DFT results

Formula; Space group; Case; Method; Result; observed
TiO2; P6222; -; hybrid DFT (HSE06); "computed min. direct gap 5.20 eV; D_calc 2.26 g cm⁻³; decomposition energy (negative if stable) 74 meV/atom"; "TiO2 (anatase, I41/amd): smallest direct gap = 3.98 eV (experiment quoted from earlier work); TiO2 (rutile, P42/mnm): density = 4.2 g/cm³ (293 K)"
MgAl6GeP8; Pm; -; the study of doping limits (r²SCAN, against HSE06's band edges); "Fermi-level limit for hole doping, measured upward from the top of the valence band 1.08 eV; n-type doping limit below the CBM 0.68 eV; min(n-type doping limit below CBM, p-type doping limit above VBM) 0.68 eV"; -
Fe4Co3; R-3m; -; DFT (r2SCAN); heat of formation -0.11 eV atom⁻¹; -
PbO; Cmcm, orthorhombic; -; r²SCAN+rVV10; atomic volume 22.7 Å³ per atom; PbO (P4/nmm): volume = 19.68 Å³/atom (77 K, diffraction)
BiMg2O6As; Pnma, orthorhombic; -; DFT (r2SCAN); atomic volume 13.0 Å³ per atom; -
Hf5Si3B (10-10); P63/mcm, hexagonal; -; DFT (r2SCAN); E_vac − EF 4.51 eV; -
AgCuGa2O4; P-6m2; -; hybrid DFT (HSE06); heat of formation -1.36 eV atom⁻¹; -
IrOs3; P63/mmc, hexagonal; isolated Cu impurity; DFT (r2SCAN); "dissolution energy of copper 0.88 eV; ΔH_sol(Cu) at saturation 0.88 eV; ΔV_rel(Cu) -1.4 Å^3; enthalpy of solution at saturation relative to that from the pure element 0.00 eV"; -
ScGe2; Cmcm; -; r²SCAN+rVV10; "D_calc 5.79 g cm⁻³; decomposition energy (negative if stable) 5 meV/atom; cohesive energy of the solid 4.72 eV atom⁻¹; density of states at the Fermi level 0.35 per eV per atom"; -
Yb(OH)Cl; P63mc; -; r²SCAN+rVV10; "modulus of elasticity in shear 25 GPa; Young's modulus of elasticity 64 GPa"; -
HgPb3; Pm-3m; (111) surface; DFT (r2SCAN); E_vac − EF 3.90 eV; -
Hf8C4N3; C2/m; -; r²SCAN+rVV10; bulk elastic modulus 243 GPa; -
Rh2La3O7 (001); Cmc21, orthorhombic; -; DFT (r2SCAN); surface energy per unit area 0.99 J/m^2; -
ordered CaSn1.5Ge0.5P2; R-3m, rhombohedral; -; hybrid DFT (HSE06); computed electronic band gap 0.14 eV; -
MgNa2B4C4; P2/c, monoclinic; -; r²SCAN+rVV10; "D_calc 2.60 g cm⁻³; decomposition energy (negative if stable) 23 meV/atom; cohesive energy of the solid 5.62 eV atom⁻¹"; -
AlCu2 (110); I4/mmm, tetragonal; -; DFT (r2SCAN); surface energy per unit area 1.28 J/m^2; -